Calculated properties

We ran r²SCAN, quasi-harmonic to first order on zircon-type LuVO₄ (I4₁/amd, no. 141) and found that its axial thermal expansivity (1/c)(dc/dT) at 300 K from the r2SCAN meta-GGA is 9.0 ppm/K. In experiments on LuVO4 (I41/amd), the linear thermal expansion coefficient is 11.8 10⁻⁶/K (along c, 298 to 1273 K, high-temperature powder XRD).

We ran DFT-HSE06 on zabuyelite (Li2CO3) (C2/c) and found that its calculated electronic band gap is 7.28 eV. Measurements on it find an optical gap of 7.5 eV (roughly, between 7.1 and 7.6 eV by the onset's assumed shape, at 295 K, by reflection electron energy loss spectroscopy).

We ran DFT-r2SCAN on Ta₄C₃ (R3m, no. 160) and found that its magnetic moment per atom is 0.00 μ_B/atom.

When the (0 0 1) surface plane of GeSbTe₂Se (Cmc2₁, no. 36) is calculated with r²SCAN+rVV10, the surface energy γ is 0.33 J/m².

We ran DFT-r2SCAN on the (1 0 0) surface plane of BiPtS (P2₁3, no. 198) and found that its surface energy γ is 0.41 J/m².

When a neutral Sn-site vacancy (V(Sn)) in NdAgSn (P6₃mc, no. 186) is calculated with r²SCAN+rVV10 (remark: 4f moments left out), the vacancy-induced change in total magnetic moment is 0.00 Bohr magnetons.

We ran DFT-r2SCAN on wurtzite ZnS and found that its hydrogenic donor binding energy is 41.7 meV, its donor Bohr radius is 20.5 Å and its static dielectric constant for point-charge screening is 8.4.

We ran DFT-r2SCAN on Bi₄O₇ (C222₁, no. 20) (no spin) and found that its ρ is 9.21 g/cc and its cohesive energy is 3.80 eV/atom.

We ran DFT-r2SCAN on ScZr2Ga2 (P4/mbm) and found that its shear modulus is 68 GPa and its Young modulus is 168 GPa.

When a neutral S-site vacancy (V(S)) in MgCd₃S₄ (Pmn2₁, no. 31) (S-rich) is calculated with DFT-r2SCAN, the E_form is 3.08 eV.

We ran DFT-r2SCAN on Sc₂WO₆ (Pbcn, no. 60) and found that its bulk modulus B is 188 GPa.

We ran r²SCAN+rVV10 on Ca₂Sn₂As₃P (C2, no. 5) and found that its calculated electronic band gap is 1.26 eV.

We ran r²SCAN+rVV10 on CuGa31Sb8As24 (R3m) and found that its shear modulus is 37 GPa and its Young modulus is 94 GPa.

We ran DFT-r2SCAN on the (41-50) surface of Li3PdCu3 (P63/m) and found that its vacuum work function is 2.91 eV.

We ran DFT (LDA) on the (0 0 1) surface plane of Zr₃InN (Cmcm, no. 63) and found that its surface energy γ is 1.97 J/m².

When InAl₂N₃ (Cmc2₁, no. 36) (no spin) is calculated with DFT-r2SCAN, the ρ is 4.87 g/cc and the cohesive energy is 5.05 eV/atom.